AM05 run on FeNi in Pm-3m finished: net moment = 1.73 μB/atom; vs expt.: Fe0.5Ni0.5 (alloy, Fm-3m): saturation moment per atom = 1.56 μB (single crystal, 300 K, disordered, volume magnetization)
PBEsol run on Co2NiIn in I4/mmm finished: volume = 12.5 Å³/atom
rigid-ion Morse (force field) run on ScAlO3 in R3c, -0.8% biaxial strain in the (0001) plane finished: volume = 9.9 Å³/atom; vs expt.: unstrained ScAlO3 (Pnma): volume = 9.30 Å³/atom (293 K, diffraction)
revTPSS run on HfZr2CN2 in P3m1, at 8 GPa finished: computed band gap = 0.00 eV
Tersoff (force field) run on 3C-SiC in F-43m, +1% biaxial strain in the (001) plane finished: volume = 10.5 Å³/atom; vs expt.: unstrained SiC (F-43m): volume = 10.35 Å³/atom (diffraction)
B3LYP run on Sc2TaVO8 in I-4, -1% biaxial strain parallel to (001) finished: computed smallest direct gap = 4.393 eV
PBE run on PbBF4I in F-43m finished: energy of formation = -2.20 eV/atom
r2SCAN run on Al3AsSb2 in Imm2 finished: hole mass (harmonic mean over directions) = 0.210 m_e
PBEsol+D3(BJ) run on PbGeCS in P3m1, ε_biax = -1.5% in the (0001) plane, all other strains zero (remark: doubtful) finished: density of states within about 0.2 eV of the Fermi level = 0.154 states/eV per atom
AM05 run on VMoN2 in P6_3/mmc (remark: doubtful: it includes the strain energy of another functional's geometry) finished: energy of formation = -0.94 eV/atom
PBE+D3(BJ) run on TeSe in P3_221, -0.8% biaxial strain parallel to (0001) finished: lowest optical phonon at the zone centre (negative if imaginary) = 40.84 cm⁻¹
PBE run on ZrTiWN3 in P3m1 finished: volume = 10.6 Å³/atom
PET-OMAD-S (machine-learned potential) run on TaMoS4, ultrathin sheet, -0.5% in-plane uniaxial strain perpendicular to the shortest lattice vector finished: energy relative to the unstrained cell = 0.217 meV/atom, uniaxial stress, positive in tension = -0.464 N/m
PBEsol run on h-tungsten trioxide in P6/mmm (remark: doubtful) finished: hole mass (harmonic mean over directions) = 1.859 m_e
PET-OMat-S (machine-learned potential) run on GaPb in P6_3/mmc finished: volume = 27.4 Å³/atom
LDA run on NaSrTa2O6 in Cmmm finished: energy of formation = -3.18 eV/atom
SevenNet-0 (machine-learned potential) run on Te in Pm-3m, at 2 GPa finished: volume = 31.5 Å³/atom; vs expt.: Te (P3121) at ambient pressure: volume = 33.94 Å³/atom (diffraction)
HSE06 run on ordered Ga0.5Sc0.5N in P3m1 finished: computed band gap = 3.49 eV
PBE run on ordered In0.5Ga1.5O3 in R3, uniaxial strain ∥ [0001]: +2.4% finished: computed smallest direct gap = 1.865 eV; vs expt.: In0.5Ga1.5O3 (alloy, monoclinic beta-Ga2O3 type (dominant), C2/m): band gap = 4.55 eV (film)
optB86b-vdW run on ordered Mg0.5Hg0.5Se0.5Te0.5 in R3m (remark: doubtful: it includes the strain energy of another functional's geometry) finished: energy of formation = -0.54 eV/atom
PBE+D3(BJ) run on ordered W0.5Mo0.5Se1.75Te0.25 in P3m1, -4.5% biaxial strain parallel to (0001) finished: strain normal to the (0001) plane = 1.922 %
rSCAN run on InAuSb2 in R3m finished: density of states within about 0.2 eV of the Fermi level = 0.626 states/eV per atom, mean Fermi velocity = 6.047 10⁵ m/s
PBEsol run on double perovskite Ba2ZnMoO6, at 4 GPa (remark: without LO-TO splitting) finished: top optical phonon = 800 cm-1; vs expt.: Ba2ZnMoO6 (Fm-3m) at ambient pressure: highest zone-centre phonon = 785 cm⁻¹ (powder, Raman)
PBE+D3 run on ordered AuGa1.5Al0.5P3 in Cm (remark: doubtful: it includes the strain energy of another functional's geometry) finished: energy of formation = -0.21 eV/atom